Calculated properties

| crystal | space group | case | functional | remark | ω_max(Γ) [cm⁻¹] | lab value |
|---|---|---|---|---|---|---|
| WC-type NbN | - | under uniaxial strain of -1% in the [11-20] direction | AM05 | without LO-TO splitting | 551 | - |
| InAl3Ga3P4Sb3 | #8 | (001)-plane biaxial strain: +3% | r²SCAN | without LO-TO splitting | 397 | - |
| Al3B3As4Sb2 | #156 | (0001)-plane biaxial strain: -1.5% | SevenNet-l3i5+D3(BJ) (machine-learned potential) | without LO-TO splitting | 718 | - |
| M'-type YTaO4 | - | (010)-plane biaxial strain: -0.5% | r²SCAN | without LO-TO splitting | 820 | unstrained YTaO4 (M' (modified monoclinic), P2/c): highest zone-centre phonon 818 cm⁻¹ (powder, Raman-active modes only, Raman spectroscopy) |
| CsLiZnF6 | #149 | [11-20], [1-100] shear strain component = +3% | PET-OMat-S (machine-learned potential) | without LO-TO splitting | 441 | - |
| L10 VPt | - | (100)-plane biaxial strain: +1.5% | DFT-LDA | without LO-TO splitting | 214 | - |
| GaAl2B2Sb5 | #160 | - | GGA-PBEsol | without LO-TO splitting | 564 | - |
| LiI | #164 | under uniaxial strain of +1% in the [1-100] direction | rVV10 | without LO-TO splitting | 289 | LiI (Fm-3m): highest zone-centre phonon 144 cm⁻¹ (film, far-infrared transmission) |
| C49-TiSi2 | - | - | GGA-PBEsol | without LO-TO splitting | 466 | - |
| WInO4 | P21/c | -3.6% uniaxial strain along [100] | GGA-PBEsol | without LO-TO splitting | 768 | - |
| NiS | R-3m | - | rVV10 | without LO-TO splitting | 313 | NiS (R3m): highest zone-centre phonon 370 cm⁻¹ (Raman) |
| ScZrRuFe | #216 | (001)-plane biaxial strain: -2.25% | PET-OMat-S (machine-learned potential) | without LO-TO splitting | 275 | - |
| N | #15 | - | r2SCAN+D3(BJ) | without LO-TO splitting | 2497 | N2 (Pa-3): highest zone-centre phonon 2328 cm⁻¹ (Raman) |
| zinc blende BP | - | under uniaxial strain of -2.4% in the [001] direction | r²SCAN | without LO-TO splitting | 834 | unstrained BP (zinc blende, F-43m): highest zone-centre phonon 794 cm⁻¹ (300 K, Raman scattering) |
| CsNO3 | #160 | - | GGA-PBEsol | without LO-TO splitting | 1358 | - |
| HfPdAgCd | #216 | - | r²SCAN | without LO-TO splitting | 151 | - |